Calculated properties

| Compound | Symmetry | Case | Theory | Result | expt. |
|---|---|---|---|---|---|
| Sc₂Ba₃O₆(101) slab | #139 | thickness t = 4.0 Å | DFT (PBEsol) | IP 4.22 eV | - |
| GaInCu₂O₄(101̄0) slab | #164 | thickness t = 8.2 Å | DFT (PBEsol) | EA 4.67 eV | - |
| Mg4AlNbO8 | I-4 | neutral Mg vacancy, 28-atom cell | DFT (PBEsol) | total spin magnetic moment of the cell 2 μ_B; max. atomic spin moment m_s 0.418 μ_B | - |
| GaInSSe | - | sheet | DFT (PBEsol) | EA 4.48 eV | - |
| alpha-Ga₂O₃ | - | N atom occupying an O lattice site, x_N = 4.17% | DFT (r2SCAN) | total spin magnetic moment of the cell 1 μ_B; max. atomic spin moment m_s 0.604 μ_B | - |
| β-quartz SiO₂ | - | - | DFT (PBEsol) | theoretical energy gap 5.54 eV | SiO2 (amorphous): band gap = 8.9 eV (approximate) |
| Ga₂InScO₆(101̄0) slab | #164 | thickness t = 8.6 Å | DFT (PBE) | theoretical energy gap 1.88 eV | - |
| orthorhombic GeS | - | sheet, N = 4 layers | DFT (LDA) | IP 5.11 eV | GeS (orthorhombic layered, Pnma): ionisation energy = 5.74 eV (XPS) |